Calculated properties

[r²SCAN] LaAlTeO6 in P-31c: electrons per atom (filled shells, Te 5s) = 0.7, band centre from the valence band top (filled shells, Te 5s) = -8.64 eV, electrons per atom (filled shells, Te 5p) = 1.3, band centre from the valence band top (filled shells, Te 5p) = -4.78 eV, electrons per atom (filled shells, O 2p) = 5.0, band centre from the valence band top (filled shells, O 2p) = -1.90 eV
[r²SCAN] Hf2VAuC in P4/mmm: net magnetic moment = 0.00 μB per atom
[r²SCAN+rVV10] RbKSe2 in P-62m: formation energy = -1.09 eV per atom
[r²SCAN+rVV10] Mg2SiTe4 in Pnma, #62: calculated band gap = 1.23 eV
[HSE06] Sr2FeTaO6 (strontium iron tantalum oxide) in Fm-3m, #225: calculated least direct gap = 3.70 eV, calculated band gap with spin-orbit coupling = 3.59 eV [measured: Sr2FeTaO6 (alloy, Pnma): band gap = 2.08 eV (nanostructure, diffuse reflectance)]
[r²SCAN+U] 15R-BaMnO3 in R-3m: distance to the next valence band of its spin = 0.00 eV
[r²SCAN] TiNb4In intermetallic in Cmmm, #65: resistivity times mean free path along worst axis = 20.7 ×10⁻¹⁶ Ω m²
[r²SCAN] TiPd4Au2 intermetallic in C2/m, #12: permittivity at 633 nm (ε1) = -0.25, permittivity at 633 nm (ε2) = 44
[r²SCAN] Sr8Ga2Sn intermetallic in C2/m, #12: mean Bader charge (Sr) = 1.07 e, mean Bader charge (Ga) = -2.86 e, mean Bader charge (Sn) = -2.86 e
[r²SCAN] Pt7Ag6 intermetallic in R-3m, #166: mean interband ε2 from 800 to 2500 nm = 50
[r²SCAN+rVV10] Y3SbTe2 in Immm, #71: mean Bader charge (Y) = 1.67 e, mean Bader charge (Sb) = -1.93 e, mean Bader charge (Te) = -1.54 e
[r²SCAN] LaNi2RhGa4 intermetallic in R-3m, #166: field gradient Vzz (La) = 3.85 ×10²¹ V/m², field gradient's asymmetry (La) = 0.00, quadrupole coupling size (La) = 19.2 MHz, highest NQR line (La) = 4.11 MHz, field gradient Vzz (Ni) = -1.15 ×10²¹ V/m², field gradient's asymmetry (Ni) = 0.00
[r²SCAN+rVV10] SeICl in P1, #1: mean Bader basin volume (Se) = 27.1 Å³, mean Bader basin volume (I) = 42.4 Å³, mean Bader basin volume (Cl) = 32.2 Å³
[r²SCAN+U] FeO(SO4) in C2/c, #15: elastic constant (C11) = 78.2 GPa, elastic constant (C12) = 47.0 GPa, elastic constant (C13) = 31.6 GPa, elastic constant (C22) = 111 GPa, elastic constant (C23) = 24.0 GPa, elastic constant (C33) = 166 GPa
[r²SCAN+rVV10] Rb4SnO3 (rubidium tin oxide) in Cc, #9: mean Bader charge (Rb) = 0.79 e, mean Bader charge (Sn) = 1.06 e, mean Bader charge (O) = -1.40 e
[r²SCAN] Sr2Pt6GeAs in C2/m, #12: formation energy = -0.73 eV per atom
[HSE06] TbS2 in P21/c (remark: 4f levels left out): calculated band gap = 1.05 eV
[r²SCAN+rVV10] La5Zn2O2 (lanthanum zinc oxide) in Ima2, #46: mean Bader charge (La) = 1.24 e, mean Bader charge (Zn) = -1.66 e, mean Bader charge (O) = -1.43 e
[r²SCAN+U] CrWO4 in P21/c: site moments (Cr) = 2.50 μB, site moments (W) = 0.52 μB
[r²SCAN] V2Ni9Cu intermetallic in P4/mmm, #123: shear modulus = 101 GPa, Young's modulus = 265 GPa, Poisson ratio = 0.31, density = 8.90 g/cm³, hydrostatic bulk modulus = 229 GPa, universal anisotropy index = 1.0
[r²SCAN] barium iodate (Ba(IO3)2) in C2/c, #15: electrons per atom (filled shells, Ba 5p) = 6.0, band centre from the valence band top (filled shells, Ba 5p) = -9.74 eV, electrons per atom (filled shells, I 5p) = 2.3, band centre from the valence band top (filled shells, I 5p) = -4.63 eV, electrons per atom (filled shells, O 2p) = 5.0, band centre from the valence band top (filled shells, O 2p) = -1.85 eV
[r²SCAN+rVV10] CaAcInBr6 (calcium actinium indium bromide) in P-31c, #163: formation energy = -1.90 eV per atom
[HSE06] Ni6PdO8 (nickel palladium oxide) in Fm-3m, #225: sizes of the largest moments within atomic spheres (Ni) = 1.69 μB
[r²SCAN + SOC] CdMoPoO6 in P-421m: r2SCAN gap with the coupling = 3.05 eV